When VHf (No. 221) is calculated with PBE (remark: not the ground state), the volume is 18.4 Å^3/atom.
We ran LDA on Ga2Al2N3As (No. 8) and found that its volume is 13.1 Å^3/atom.
When VFeP2S6 (C2) (at 2 GPa) is calculated with rVV10, the volume is 18.5 Å^3/atom.
When a sheet of V2MoO8 (+0.5% uniaxial strain along a shortest lattice vector) is calculated with rSCAN (remark: doubtful), the conduction band minimum below the vacuum level is 7.26 eV.
When LaLuSi2O7 (No. 5) is calculated with HSE06@PBE, the calculated E_g is 6.67 eV.
We ran PBE on 2H-silicon carbide (No. 186) (uniaxial ε_[1-100] = -3%, ε_⊥ = 0) and found that its strain energy per atom is 15.21 meV per atom and its uniaxial normal stress (compression negative) is -15.67 GPa.
We ran PBEsol on RuRhAl2 (No. 123) and found that its density of electronic states g(E) within roughly 0.2 eV on either side of the Fermi level is 0.405 states/eV per atom, its Fermi velocity averaged over the Fermi surface is 5.619 10⁵ m/s, its ħω_p (directional average) is 5.978 eV, its unscreened plasma energy in the basal plane is 6.098 eV, its intraband plasma energy for polarisation parallel to the c axis is 5.728 eV and its orientationally averaged ρλ figure of merit is 10.69 10⁻¹⁶ Ω m².
We ran BLYP on LaBiGa2O6 (No. 146) and found that its softest optical mode frequency at q = 0 (negative if unstable) is 104.0 cm-1.
We ran SevenNet-l3i5 (machine-learned potential) on Pd2SbHg (Fm-3m) and found that its softest optical mode frequency at q = 0 (negative if unstable) is 55.43 cm-1.
When antifluorite Mg2Sn (Fm-3m) (at 2 GPa) is calculated with PBEsol, the density of electronic states g(E) within roughly 0.2 eV on either side of the Fermi level is 0.072 states/eV per atom.
When beta-lithium phosphate is calculated with PBEsol, the volume is 9.6 Å^3/atom. In experiments on it, the volume is 9.72 Å³/atom (diffraction).
When PbSbO3 (Pm-3m) is calculated with PBE, the density of electronic states g(E) within roughly 0.2 eV on either side of the Fermi level is 0.147 states/eV per atom.
We ran PBE on GaB2N2P (No. 156) and found that its polycrystalline transverse sound velocity is 5.261 km/s and its θ_D from the mean sound velocity is 807.9 K.
When Cd3HgS3Se (No. 6) (uniaxial [001] strain of -1.5%) is calculated with PBE+D3, the m_e* is 0.08 m0.
When TaWMo2Se8 (No. 187) ((0001) biaxial strain, ε = -2.4%) is calculated with LDA, the density of electronic states g(E) within roughly 0.4 eV on either side of the Fermi level is 0.228 states/eV per atom.
When rock salt lithium fluoride is calculated with WC (remark: doubtful), the hole effective mass (harmonic mean over directions) is 2.294 m0.